{"formula": "cubic Zn₄Te₃S", "sg": "P4̄3m", "case": "(001) plane strained biaxially by -1.6%", "xc": "PBE+D3(BJ)", "hole mass (harmonic mean over directions) [m_e]": 0.210, "energy relative to the unstrained cell [meV/atom]": 2.837, "mean in-plane stress, positive in tension [GPa]": -1.171}
{"formula": "hexagonal Re₂Hf", "sg": "P6₃/mmc", "case": "(0001) plane strained biaxially by +1.5%", "xc": "DFT-r2SCAN", "remark": "without LO-TO splitting", "highest zone-center phonon [cm⁻¹]": 236}
{"formula": "monoclinic AlGa₄InP₆", "sg": "Cm", "case": "(100) plane strained biaxially by +0.5%", "xc": "PET-OMAD-S (machine-learned potential)", "energy relative to the unstrained cell [meV/atom]": 0.495, "mean in-plane stress, positive in tension [GPa]": 0.752}
{"formula": "LaLi6Sc", "sg": "R-3m", "xc": "DFT-PBE", "lowest optical phonon at the zone centre (negative if imaginary) [cm⁻¹]": 27.43}
{"formula": "monoclinic SnSiO₄", "sg": "P2", "xc": "rigid-ion Morse (force field)", "remark": "without LO-TO splitting", "highest zone-center phonon [cm⁻¹]": 1005}
{"formula": "orthorhombic Ti₂PbSrO₆", "sg": "Pmm2", "case": "+4.5% [001]/[100] shear strain", "xc": "HSEsol", "calculated band gap [eV]": 3.42, "experimental value": "Pb0.5Sr0.5TiO3 (alloy): optical gap = 3.55 eV (film)"}
{"formula": "cubic ZrN", "xc": "DFT-r2SCAN", "elastic constant C44 [GPa]": 127.2, "Poisson's ratio (Hill average)": 0.249, "longitudinal speed of sound in a polycrystal [km/s]": 8.116, "transverse speed of sound in a polycrystal [km/s]": 4.692, "elastic Debye temperature [K]": 676.0, "experimental value": "C44 = 138 GPa (295 K, neutron scattering), Poisson's ratio = 0.25, Debye temperature = 515 K (B1, calorimetric, computed per mole of metal atoms, not per mole of all atoms, low-temperature specific heat)"}
{"formula": "orthorhombic Pd₂CoHf₃Ge₃", "sg": "Amm2", "xc": "SevenNet-0 (machine-learned potential)", "lowest optical phonon at the zone centre (negative if imaginary) [cm⁻¹]": 53.17}
{"formula": "rhombohedral GeSi₃", "sg": "R3m", "case": "pressurized to 1 GPa", "xc": "PET-OMAD-S (machine-learned potential)", "remark": "without LO-TO splitting", "highest zone-center phonon [cm⁻¹]": 494, "experimental value": "Si0.75Ge0.25 (diamond-type random alloy, Fd-3m): highest zone-centre phonon = 502 cm⁻¹ (film, 300 K, Raman scattering)"}
{"formula": "rhombohedral BiKO₂", "sg": "R3̄m", "xc": "DFT-r2SCAN", "formation energy [eV per atom]": -1.37}
{"formula": "hexagonal In₂CuGeO₆", "sg": "P6̄m2", "xc": "MACE-MPA-0 (machine-learned potential)", "remark": "without LO-TO splitting", "highest zone-center phonon [cm⁻¹]": 689}
{"formula": "tetragonal NbBiBa₂O₆", "sg": "P4/mmm", "case": "pressurized to 2.5 GPa", "xc": "r²SCAN+D3(BJ)-ATM", "volume [Å³ per atom]": 15.4}
{"formula": "tetragonal AlLaO₃", "sg": "I4/mcm", "case": "+4.5% [110]/[001] shear strain", "xc": "DFT-PBEsol", "remark": "doubtful", "hole mass (harmonic mean over directions) [m_e]": 0.981}
{"formula": "NaCl-type ScS", "case": "(110) plane strained biaxially by -0.75%", "xc": "PET-OMAD-S (machine-learned potential)", "remark": "without LO-TO splitting", "highest zone-center phonon [cm⁻¹]": 347}
{"formula": "cubic TiHfMgBaO₆", "sg": "F4̄3m", "xc": "DFT-PBEsol", "density [g/cm³]": 6.288, "mean distance to the nearest neighbour [Å]": 2.135, "lattice constant a [Å]": 7.996, "mean distance from the Mg site to its 12 nearest neighbours [Å]": 2.827}
{"formula": "MoWS4", "sg": "P-6m2", "case": "+2% biaxial strain in the (0001) plane", "xc": "DFT (LDA)", "remark": "without LO-TO splitting", "highest zone-center phonon [cm⁻¹]": 464}
{"formula": "tetragonal TiNbBa₂O₆", "sg": "P4/mmm", "xc": "DFT (LDA)", "density of states within about 0.2 eV of the Fermi level [states/eV per atom]": 0.206}
{"formula": "rhombohedral HfMoSiN", "sg": "R3m", "xc": "DFT-PBEsol", "density of states within about 0.2 eV of the Fermi level [states/eV per atom]": 0.740, "mean Fermi velocity [10⁵ m/s]": 3.123}
{"formula": "AlBN2", "sg": "Pmmn", "xc": "PBE0@PBE", "calculated smallest direct gap [eV]": 5.694}
{"formula": "rhombohedral Ni₃CoSi₈", "sg": "R3̄m", "case": "ε_[100] = -1%, uniaxial", "xc": "DFT (LDA)", "calculated band gap [eV]": 0.00}
{"formula": "orthorhombic GeSi₁₁", "sg": "Pmm2", "xc": "DFT-PBE", "remark": "doubtful", "electron effective mass [electron masses]": 0.27}
{"formula": "monoclinic Sb₂STe₂", "sg": "Cm", "xc": "HSE06@PBE", "calculated band gap [eV]": 0.47}
{"formula": "cubic ZnO", "sg": "Fm3̄m", "case": "using the NiO cell parameters", "xc": "SevenNet-l3i5 (machine-learned potential)", "shear modulus (Hill average) [GPa]": 79.24, "Young's modulus (Hill average) [GPa]": 214.4, "elastic constant C11 [GPa]": 355.8, "elastic constant C12 [GPa]": 185.8, "elastic constant C44 [GPa]": 75.59, "Poisson's ratio (Hill average)": 0.353, "experimental value": "unstrained ZnO (P63mc): Young's modulus = 123.5 GPa (bulk reference value, conventional grain size), Poisson's ratio = 0.358 (single crystal); unstrained ZnO (hexagonal, P63mc): shear modulus = 45 GPa (293 K, polycrystal average from single-crystal data)"}
{"formula": "monoclinic Ga₃Sc₂YN₆", "sg": "C2", "case": "(010) plane strained biaxially by +0.5%", "xc": "PET-OMat-S+D3(BJ) (machine-learned potential)", "energy relative to the unstrained cell [meV/atom]": 0.692, "mean in-plane stress, positive in tension [GPa]": 2.006}
{"formula": "orthorhombic Co₇W", "sg": "Pmm2", "xc": "MACE-MPA-0 (machine-learned potential)", "formation energy [eV per atom]": 0.06}
{"formula": "trigonal Hf₂SSe₃", "sg": "P3m1", "case": "ε_[112̄0] = +1.2%, uniaxial", "xc": "PET-OMat-S+D3(BJ) (machine-learned potential)", "volume [Å³ per atom]": 23.8}
{"formula": "defect chalcopyrite In₂ZnTe₄", "case": "ε_biax = +1% in the (001) plane, all other strains zero", "xc": "HSE06@PBE", "calculated smallest direct gap [eV]": 1.638, "experimental value": "unstrained In2ZnTe4 (I-4): smallest direct gap = 1.87 eV (reflectivity)"}
{"formula": "cubic AlGa₃N₄", "sg": "P4̄3m", "case": "(001) plane strained biaxially by -2%", "xc": "r²SCAN+D3(BJ)", "energy relative to the unstrained cell [meV/atom]": 8.673, "mean in-plane stress, positive in tension [GPa]": -6.064}
{"formula": "YAlN2", "sg": "C2/m", "xc": "HSEsol", "calculated smallest direct gap [eV]": 1.509}
{"formula": "monoclinic NbNi₄Ge₃", "sg": "Pm", "xc": "LAK", "remark": "doubtful: it includes the strain energy of another functional's geometry", "formation energy [eV per atom]": -0.06}
{"formula": "trigonal Mo₂SeTe₃", "sg": "P3m1", "case": "(0001) plane strained biaxially by -1.5%", "xc": "PET-OMAD-S+D3(BJ) (machine-learned potential)", "energy relative to the unstrained cell [meV/atom]": 5.770, "mean in-plane stress, positive in tension [GPa]": -2.868}
{"formula": "Cu3Au-type Cu₃Pt", "xc": "DFT-PBEsol", "volume [Å³ per atom]": 12.3}